Simulation summary

With r²SCAN+U+rVV10, we obtain for CuTcO4 in R-3 a bulk modulus of 15 GPa.
With r²SCAN+U+rVV10, we obtain for triclinic PdV<sub>2</sub>O<sub>6</sub> (palladium vanadium oxide) in P-1 a shear modulus of 18 GPa and a Young's modulus of 45 GPa.
Calculations on orthorhombic intermetallic CaAl<sub>3</sub> in Cmcm (NM calculation) with r2SCAN yield a volume of 22.0 Å³/atom.
Measurements on BiCuW2O8 (P1) find a band gap of 1.97 eV (powder, band-edge photoluminescence). Measurements on BiCuW2O8 (triclinic, P-1) find a smallest direct gap of 1.97 eV (powder, steady-state photoluminescence). Calculations on monoclinic BiCuW<sub>2</sub>O<sub>8</sub> (bismuth copper tungsten oxide) in P2/c with HSEsol yield a computed least direct gap of 2.25 eV, a computed band gap with spin-orbit coupling of 1.80 eV, a density of 8.49 g/cm³ and an energy above competing phases of 30 meV/atom.
Calculations on monoclinic Al<sub>2</sub>Cu<sub>2</sub>SeTe<sub>3</sub> in C2 with HSE06 yield a formation energy of -0.58 eV/atom.
Calculations on tetragonal Ba<sub>3</sub>GeO<sub>5</sub> in I4/mcm with an estimate of Ce³⁺'s light (r²SCAN+U ΔSCF and a learned potential's force constants, scaled to measurement) yield an estimated energy of Ce³⁺'s 5d-4f emission of 2.45 eV.
With r2SCAN, we obtain for the (1-10) surface of Rh4GaGeAs2 in P1 an adsorption energy of whole H2 in r2SCAN of -0.44 eV.
Calculations on orthorhombic Rb<sub>2</sub>GdScO<sub>4</sub> (rubidium gadolinium scandium oxide) in Pbcn with r²SCAN+rVV10 yield a formation energy of -2.95 eV/atom.